DFT results

We ran PET-OMat-S (machine-learned potential) on RuNbO4 [Cmmm, orthorhombic] (remark: without LO-TO splitting) and found that its ω_max(Γ) is 644 cm⁻¹.
We ran DFT (PBE) on B2 VMn (-1% isotropic strain within the (001) plane) and found that its cell volume per atom is 12 Å^3/atom. In experiments on unstrained VMn (Pm-3m), the volume is 12.19 Å³/atom (diffraction).
We ran GFN1-xTB (tight binding) on WMo3S8 [Imm2] (remark: doubtful: it relaxed to a cell whose proportions differ from the given one's by over 8%) and found that its K_0 is 56 GPa.
We ran SCAN on B5N3As2 [R3m, rhombohedral] and found that its electronic density of states near the Fermi level (within about 0.2 eV) is 0.077 states/eV per atom.
We ran DFT (PBE) on PbVGe2 [R3m, rhombohedral] (at the lattice parameters of PbSiGe2) and found that its total magnetic moment per atom is 0.8 μB per atom.
We ran DFT (PBEsol) on IGZO [R3m, rhombohedral] and found that its effective mass of electrons is 0.19 m_0. Experiment gives InGaZnO4 (amorphous) an electron mass of 0.34 m_e.
When HfGeSiO6 [P2, monoclinic] is calculated with DFT (PBEsol), the effective mass of electrons is 0.64 m_0.
We ran DFT (r2SCAN) on Sn6S3SeTe2 [C2/m] (on the lattice of Pb6S3SeTe2) and found that its avg. NN distance r_NN is 2.856 angstrom and its mean bond length between the Sn site and its 6 nearest neighbours is 3.104 angstrom.